Within DFT-PBE, a (010) slab of ZrPtGe<sub>2</sub> (zirconium platinum germanide) in Pmn2<sub>1</sub> (12.5 Å film) is found to have a γ<sub>surf</sub> of 1.1 J m⁻².
Within PBE+D3, an isolated sheet of ordered InSe<sub>0.75</sub>S<sub>0.25</sub> in Cm (2 layers) (remark: doubtful) is found to have a CBM depth below vacuum of 4.6 eV.
The Nb<sub>Hf</sub> defect in ordered Hf<sub>0.5</sub>Ti<sub>0.5</sub>N in P4/mmm (1 in 8) was studied in WC, where its electronic density of states near the Fermi level (within about 0.4 eV) equals 0.385 states/eV per atom.
A (010) slab of Ta<sub>2</sub>NbCN<sub>2</sub> in Amm2 (18.3 Å film) was studied in r2SCAN+rVV10, where its electronic density of states near the Fermi level (within about 0.2 eV) equals 0.323 states/eV per atom.
silver aluminum telluride (AgAlTe<sub>2</sub>) in Fdd2 was studied in DFT-r2SCAN, where its lattice parameter a equals 9.013 angstrom, its unit cell dimension b equals 9.012 angstrom, its unit-cell parameter c equals 12.09 angstrom, its mass density equals 5.277 g/cm³, its ⟨d<sub>NN</sub>⟩ equals 2.674 angstrom and its average distance from Al to its 4 nearest neighbors equals 2.634 angstrom.
The In<sub>Si</sub> defect (next to 1 Co, 3 Si and 3 V) in VCo<sub>2</sub>Si<sub>6</sub> (vanadium cobalt silicide) in P-3m1 (1 in 24) was studied in DFT (LDA), where its electronic density of states near the Fermi level (within about 0.4 eV) equals 0.482 states/eV per atom.
KLaSiS<sub>4</sub> in P2<sub>1</sub>/m was studied in DFT-HSE06, where its computed width of the largest electronic gap close to E<sub>F</sub> equals 3.608 eV and its computed highest occupied to lowest unoccupied eigenvalue gap equals 3.608 eV.
As measured, GeSb2Te4 (R-3m) has a = 4.25, c = 41 Å (selected-area electron diffraction) and a density of 6.467 g/cm³ (stable, layered, calculated from lattice parameters). rhombohedral GST124 was studied in DFT-PBE, where its lattice parameter a equals 4.324 angstrom, its unit-cell parameter c equals 39.45 angstrom, its mass density equals 6.447 g/cm³, its ⟨d<sub>NN</sub>⟩ equals 3.022 angstrom and its shortest interatomic contact equals 2.988 angstrom.
An isolated sheet of Sn<sub>2</sub>GeS<sub>2</sub>Se<sub>4</sub> in Cm (2 layers) was studied in PBE+D3(BJ) (remark: doubtful: the gap is so narrow that the bands may be inverted), where its average electron effective mass equals 0.33 m₀.
A (001) slab of MnP-type nickel germanide (5.7 Å film) was studied in PET-OMat-S (machine-learned potential), where its γ<sub>surf</sub> equals 1.2 J m⁻².
Within DFT-PBEsol, Al substituting for Si (site 3 of 4) in TiPdNi2Si4 in Pm (6.25% Al) is found to have an electronic density of states near the Fermi level (within about 0.4 eV) of 0.571 states/eV per atom.
Within PBE+D3(BJ), a (100) film of SrZnPF (about 8 Å thick, with Cd for the outermost Zn) is found to have a valence band maximum below the vacuum level of 3.5 eV.
Ta2Se3S2 in C2/m was studied in vdW-DF-cx, where its formation energy per atom equals -0.8 eV atom⁻¹.
ordered Sc<sub>0.25</sub>In<sub>0.5</sub>Al<sub>0.25</sub>N in Pmmm was studied in DFT-PBE, where its computed band gap equals 0.8 eV.
Within EAM (force field), a (010) slab of Fe<sub>3</sub>CoPdNi intermetallic in Cm (7.2 Å film) is found to have a γ<sub>surf</sub> of 1.7 J m⁻².
The Ge<sub>Ga</sub> defect in ordered In<sub>0.5</sub>Ga<sub>0.5</sub>Se in P6<sub>3</sub>mc (under -1.5% of biaxial strain in the (0001) plane, 1 in 8) was studied in PBE+D3(BJ), where its lattice parameter a equals 3.831 angstrom, its unit-cell parameter c equals 16.60 angstrom, its average distance from the dopant site to its 4 nearest neighbors equals 2.593 angstrom and its ΔV<sub>atom</sub>/V<sub>atom</sub> equals -0.066 %.
A (100) slab of Ga<sub>2</sub>AlNAs<sub>2</sub> in I-4m2 (3.7 Å film) was studied in MS2 (remark: doubtful: it includes the strain energy of another functional's geometry), where its γ<sub>surf</sub> equals 0.6 J m⁻².
MnSnGe (manganese tin germanide) in P4/nmm was studied in WC (remark: not the ground state), where its net spin moment equals 1.0 μB per atom.
MnBi2S2Te2 in R3m was studied in rev-vdW-DF2, where its volume per atom equals 27 Å3/atom.
Within DFT-PBEsol, a (110) slab of VTaC<sub>2</sub> (vanadium tantalum carbide) in P4/mmm (8.6 Å film) is found to have a γ<sub>surf</sub> of 1.6 J m⁻².
The (010) surface of GeSi5 in Imm2 (5.8 Å film, hydrogen-capped) was studied in DFT-PBEsol, where its nucleus-to-nucleus film thickness excluding hydrogen atoms equals 3.876 angstrom and its smallest separation between two non-hydrogen atoms equals 2.344 angstrom.
InGaCdO4 in Cm was studied in SCAN, where its computed band gap equals 1.1 eV.
PbHfS<sub>3</sub> (lead hafnium sulfide) in Pnma was studied in WC, where its computed band gap equals 1.0 eV.
Within PET-OMat-S (machine-learned potential), ordered CdSe<sub>0.75</sub>S<sub>0.25</sub> in P-43m is found to have a volume per atom of 29 Å3/atom.